| crystal | space group | functional | onset of strong absorption (10 per μm) [eV] | reflectance at 589 nm [%] | refractive index at 589 nm | extinction coefficient at 589 nm | refractive index at 193 nm | extinction coefficient at 193 nm | experimental value |
|---|---|---|---|---|---|---|---|---|---|
| Ag4Cd2SiGeS8 | Pm, monoclinic | PBEsol | 2.523 | 25.07 | 2.982 | 0.253 | 2.162 | 1.765 | - |
| SiP | Pnnm, orthorhombic | HSE06 | 2.430 | 33.51 | 3.740 | 0.182 | 2.445 | 2.836 | - |
| GaAl2N3 | Cc | HSE06 | 5.628 | 12.61 | 2.101 | 0.000 | 2.640 | 0.263 | GaAl2N3 (alloy, P63mc): refractive index = 2.174 (film, in the basal plane, prism coupling at 632.8 nm) |
| Bi3ScO6 | R-3 | PBEsol | 2.893 | 23.47 | 2.880 | 0.000 | 2.042 | 1.879 | - |